Calculations on cinnabar-type HgTe (+2.25% (0001) biaxial strain) with r2SCAN yield a lowest optical phonon at the zone centre (negative if imaginary) of 22.53 cm⁻¹.

With SevenNet-l3i5 (machine-learned potential), we obtain for Mn₂Ni₄HgSi (#166) (remark: without LO-TO splitting) a top optical phonon of 330 cm-1.

Calculations on WVS₃Se (#156) with HSE06 yield a largest spin moment on one atom of 1.098 μB.

Calculations on Zn4S3Se (P3m1) (+1% biaxial strain in the (11-20) plane) with Stillinger-Weber (force field) yield a volume of 20.8 Å³/atom.

With PBE0@PBE, we obtain for defect chalcopyrite CdAl₂Se₄ (#82) a calculated smallest direct gap of 3.681 eV. In the lab, it shows a band gap of 3.08 eV (13 K, optical energy gap).

With rev-vdW-DF2, we obtain for WReS2Se2 (P-6m2) an energy of formation of -0.52 eV/atom.

With MACE-MPA-0 (machine-learned potential), we obtain for cubic BaTiO₃ (pressure: 4 GPa) a bulk modulus of 190 GPa. In the lab, BaTiO3 (cubic perovskite, Pm-3m) at ambient pressure shows a bulk modulus of 200 GPa.

Calculations on CaC2-type BaO₂ (+1.6% (100) biaxial strain) with PBE+D3(BJ) yield a volume of 17.1 Å³/atom. In experiments on unstrained BaO2 (I4/mmm), the volume is 16.52 Å³/atom (diffraction).

With LAK, we obtain for La₂PtCdGe₂ (#187) (remark: doubtful) a density of states within about 0.2 eV of the Fermi level of 0.334 states/eV per atom.

With r2SCAN, we obtain for Gd2O3 (P-3m1) (on the lattice of La2O3) (remark: without LO-TO splitting) a top optical phonon of 424 cm-1. Experimentally, unstrained Gd2O3 (Ia-3) has a highest zone-centre phonon of 569 cm⁻¹ (powder, Raman).

Calculations on Ti₂NbCN₂ (#164) (-3% (0001) biaxial strain) with r2SCAN yield a calculated band gap of 0.00 eV.

With PBE, we obtain for ordered In₀.₈Al₀.₂P (#44) a hole mass (harmonic mean over directions) of 0.172 m_e.